Task: estimate the DFT-r2SCAN result for Pr2O2BrCl (P4mm) (remark: 4f levels left out).
Answer: calculated minimum direct energy gap 5.04 eV

Task: estimate the DFT-HSE06 result for Ce2SiI2 (P-3m1).
Answer: calculated minimum direct energy gap 0.62 eV

Task: estimate the r2SCAN+U result for FeP4O11 (P-1).
Answer: calculated minimum direct energy gap 3.33 eV

Task: estimate the DFT-HSE06 result for RbCuMoCl6 (C2).
Answer: calculated minimum direct energy gap 1.64 eV

Task: estimate the DFT-HSE06 result for TlCrTeO6 (P-31c).
Answer: calculated minimum direct energy gap 1.77 eV and calculated fundamental gap including spin–orbit effects 1.73 eV

Q: What does DFT-HSE06 give for C12H10CdCl2N6S2 (P2/c)?
A: The calculated minimum direct energy gap is 1.44 eV and the calculated fundamental gap including spin–orbit effects is 1.14 eV.

Task: estimate the DFT-HSE06 result for Cs3Cm(PO4)2 (P-3m1).
Answer: calculated minimum direct energy gap 6.32 eV and calculated fundamental gap including spin–orbit effects 5.60 eV

Task: estimate the DFT-HSE06 result for KCaAlF6 (Imma).
Answer: calculated minimum direct energy gap 9.28 eV and calculated fundamental gap including spin–orbit effects 9.17 eV

Q: What does DFT-HSE06 give for BaAgAsS3 (C2/m)?
A: The calculated minimum direct energy gap is 2.07 eV and the calculated fundamental gap including spin–orbit effects is 1.99 eV.

Task: estimate the DFT-HSE06 result for Cu2Ga2TeS3 (C2).
Answer: calculated minimum direct energy gap 1.77 eV, calculated fundamental gap including spin–orbit effects 1.73 eV and calculated lowest direct bandgap including spin-orbit interaction 1.73 eV

Task: estimate the r2SCAN+rVV10 result for Na2CeYSe4 (P2/m).
Answer: calculated minimum direct energy gap 0.76 eV

Task: estimate the GW (G₀W₀@r2SCAN) result for BaSF (C2/m).
Answer: calculated minimum direct energy gap 4.85 eV, quasiparticle renormalization factor Z at the VBM 0.79, QP weight at the CBM 0.81, calculated fundamental gap including spin–orbit effects 4.82 eV and calculated lowest direct bandgap including spin-orbit interaction 4.84 eV
In experiments on it, the band gap is 2.7 eV (optical reflectance).

Task: estimate the DFT-HSE06 result for SrCaMnS3 (Pnma).
Answer: calculated minimum direct energy gap 3.08 eV

Q: What does DFT-HSE06 give for Ag2ZrSe2S (C2/m)?
A: The calculated minimum direct energy gap is 1.50 eV and the calculated fundamental gap including spin–orbit effects is 1.50 eV.

Task: estimate the DFT-HSE06 result for Ag6SiO4(SeO4) (I41/amd).
Answer: calculated minimum direct energy gap 0.81 eV, calculated fundamental gap including spin–orbit effects 0.81 eV and calculated lowest direct bandgap including spin-orbit interaction 0.81 eV

Task: estimate the DFT-HSE06 result for RbCuRhCl6 (C2).
Answer: calculated minimum direct energy gap 2.41 eV

Q: What does DFT-HSE06 give for SrV4O9 (P4/n)?
A: The calculated minimum direct energy gap is 3.99 eV.

Q: What does DFT-HSE06 give for NaCr3Se3 (P6_3/m)?
A: The calculated minimum direct energy gap is 1.54 eV.

Q: What does DFT-HSE06 give for CsZnRhF6 (Imma)?
A: The calculated minimum direct energy gap is 3.57 eV and the calculated fundamental gap including spin–orbit effects is 3.50 eV.

Task: estimate the DFT-HSE06 result for RbTl2PuI6 (R3).
Answer: calculated minimum direct energy gap 2.56 eV

Q: What does DFT-HSE06 give for C11H16Ag4I4N4 (P2/c)?
A: The calculated minimum direct energy gap is 3.56 eV, the calculated fundamental gap including spin–orbit effects is 3.39 eV and the calculated lowest direct bandgap including spin-orbit interaction is 3.39 eV.

Task: estimate the DFT-HSE06 result for BaYbCdP2 (Cmc2_1).
Answer: calculated minimum direct energy gap 0.96 eV, calculated fundamental gap including spin–orbit effects 0.43 eV and calculated lowest direct bandgap including spin-orbit interaction 0.52 eV

Task: estimate the r2SCAN+rVV10 result for TlGaOSe (Pca2_1).
Answer: calculated minimum direct energy gap 1.40 eV and calculated fundamental gap including spin–orbit effects 1.15 eV

Task: estimate the DFT-HSE06 result for PbCm2Br2 (P-3m1).
Answer: calculated minimum direct energy gap 0.36 eV

Task: estimate the DFT-HSE06 result for Rb2KNa3Br6 (C2/m).
Answer: calculated minimum direct energy gap 5.41 eV, calculated fundamental gap including spin–orbit effects 5.24 eV and calculated lowest direct bandgap including spin-orbit interaction 5.24 eV

Task: estimate the DFT-HSE06 result for Cs2Ga2O(BO3)2 (P2_1/c).
Answer: calculated minimum direct energy gap 5.74 eV and calculated fundamental gap including spin–orbit effects 5.74 eV

Q: What does DFT-HSE06 give for GdCuO2 (R-3m)?
A: The calculated minimum direct energy gap is 3.99 eV.

Task: estimate the DFT-HSE06 result for Cs4SrMg3F12 (R-3m).
Answer: calculated minimum direct energy gap 8.96 eV and calculated fundamental gap including spin–orbit effects 8.97 eV

Task: estimate the DFT-HSE06 result for AgMg2InS4 (Cm).
Answer: calculated minimum direct energy gap 1.72 eV and calculated fundamental gap including spin–orbit effects 1.70 eV

Q: What does GW (G₀W₀@r2SCAN) give for Tl3ScF6 (Fm-3m)?
A: The calculated minimum direct energy gap is 5.85 eV, the quasiparticle renormalization factor Z at the VBM is 0.80, the QP weight at the CBM is 0.85, the calculated fundamental gap including spin–orbit effects is 5.17 eV and the calculated lowest direct bandgap including spin-orbit interaction is 5.55 eV.

Q: What does DFT-HSE06 give for Y3In2Ga3O12 garnet?
A: The calculated minimum direct energy gap is 4.56 eV and the calculated fundamental gap including spin–orbit effects is 4.56 eV.
Measurements on Y3In2Ga3O12 (Ia-3d) find a band gap of 4.96 eV (powder, Cr3+-doped phosphor host).

Q: What does DFT-HSE06 give for TlPbAlF6 (Imma)?
A: The calculated minimum direct energy gap is 5.60 eV, the calculated fundamental gap including spin–orbit effects is 5.24 eV and the calculated lowest direct bandgap including spin-orbit interaction is 5.24 eV.